First-principles data

formula	symmetry	case	functional	remark	highest zone-center phonon [cm-1]	experimental value
CaGeSeO6	P312	-	DFT-LDA	without LO-TO splitting	729	-
In2MgSr	Fm-3m	-	MACE-MPA-0 (machine-learned potential)	without LO-TO splitting	136	-
BiScS3	R3c	-1.6% [1-100] uniaxial strain	DFT (PBEsol)	without LO-TO splitting	338	-
scheelite WCaO4	-	+3% strain along [001], no Poisson relaxation	DFT (PBEsol)	without LO-TO splitting	902	unstrained WCaO4 (I41/a): highest zone-centre phonon 911 cm⁻¹ (room-temperature Raman scattering)
ZrSnSi2O7	C2	using the SnZrGe2O7 cell parameters	HSE06 hybrid DFT	without LO-TO splitting	949	-
InAgSe2	R-3m	+1.5% (11-20) biaxial strain, out-of-plane dimension fixed	MACE-MPA-0 (machine-learned potential)	without LO-TO splitting	135	unstrained InAgSe2 (I-42d): highest zone-centre phonon 219 cm⁻¹ (single crystal, polarised far-infrared reflectivity at room temperature)
ZnSrO2	R-3m	(10-10) in-plane biaxial strain of -1%	r2SCAN+D4	without LO-TO splitting	785	-
AcAgPH	P4/nmm	applied [100]–[001] shear of +2.4%	SevenNet-0 (machine-learned potential)	without LO-TO splitting	917	-
GaMoSb	I4mm	-	PET-OMAD-S (machine-learned potential)	without LO-TO splitting	235	-
GaInSSe	P6_3mc	-	r2SCAN+D3(BJ)	without LO-TO splitting	312	-
BiSCl	P2_1/m	-	rVV10	without LO-TO splitting	254	-
PtRhRu4	P-6m2	-	DFT (PBEsol)	without LO-TO splitting	277	-